| Compound | Symmetry | Case | Theory | Result | expt. |
|---|---|---|---|---|---|
| Zn8Ge6IrNbO24 | P-1 | - | r2SCANh | calculated electronic band gap E<sub>g</sub> with SOC included 1.52 eV; crystallographic density D<sub>x</sub> 7.11 g/cm3; decomposition energy (negative if stable) 125 meV/atom | - |
| YHfF<sub>7</sub> | P2<sub>1</sub> | Ag interstitial defect (Ag<sub>i</sub>) | r²SCAN | Δμ<sub>tot</sub> of the cell upon incorporation of a single Ag atom 1 Bohr magnetons | - |
| Ga<sub>2</sub>SbAsSe<sub>2</sub> | P3m1 | - | r²SCAN | B<sub>0</sub> 19 GPa | - |
| CaEu<sub>4</sub>C<sub>3</sub>P<sub>2</sub>(010) surface | Pnma | - | r²SCAN | r²SCAN adsorption energy E<sub>ads</sub> of molecularly adsorbed NH<sub>3</sub> -1.14 eV | - |
| MoN2 | P63/mmc | - | r²SCAN | B<sub>0</sub> 349 GPa | MoN2 (3-layer polytype, R3m): bulk modulus 77 GPa (powder, 300 K, synchrotron XRD in diamond-anvil cell) |
| YTa<sub>3</sub>O<sub>9</sub> | Pmc2<sub>1</sub> | start: r²SCAN | GW (G0W0@r2SCAN) | calculated E<sub>gap</sub> 5.05 eV | - |
| Zr<sub>6</sub>AgAu<sub>2</sub> | Fmmm | - | PBEsol | total magnetic moment per atom 0.00 μB per atom | - |
| Nb<sub>3</sub>VO<sub>4</sub> | Pm-3n | - | r²SCAN | crystallographic density D<sub>x</sub> 6.81 g/cm3; decomposition energy (negative if stable) 6 meV/atom; cohesive energy 6.64 eV per atom; DOS at the Fermi level 0.22 per eV per atom | - |
| pyrochlore yttrium dititanate | - | - | HSE06 | average volume per atom 11.6 Å³/atom | volume 11.70 Å³/atom (293 K, diffraction) |
| Cu<sub>2</sub>CdGe<sub>3</sub>S<sub>8</sub> | P1 | - | r²SCAN | average volume per atom 21.1 Å³/atom | - |
| CaNiGa | P4/nmm | - | PBEsol | crystallographic density D<sub>x</sub> 4.80 g/cm3; decomposition energy (negative if stable) 24 meV/atom; DOS at the Fermi level 0.72 per eV per atom | - |
| In2Si2O7 | Fd-3m | - | r²SCAN | crystallographic density D<sub>x</sub> 6.30 g/cm3; decomposition energy (negative if stable) 113 meV/atom; cohesive energy 5.49 eV per atom | In2Si2O7 (C2/m): density 5112 kg/m³ |
| ErPt | Pnma | - | r²SCAN | shear elastic modulus 38 GPa; modulus of elasticity 103 GPa | - |
| TaNbIr(001) surface | Cmmm | - | r²SCAN | r²SCAN adsorption energy E<sub>ads</sub> of molecularly adsorbed CH<sub>4</sub> -0.26 eV | - |
| Ta2WAu | P4/mmm | (001) surface | r²SCAN | r²SCAN adsorption energy E<sub>ads</sub> of molecularly adsorbed H<sub>2</sub>O -0.79 eV | - |
| NaGa2HfSiN5 | Pm | - | r²SCAN | E<sub>form</sub> -1.01 eV per atom | - |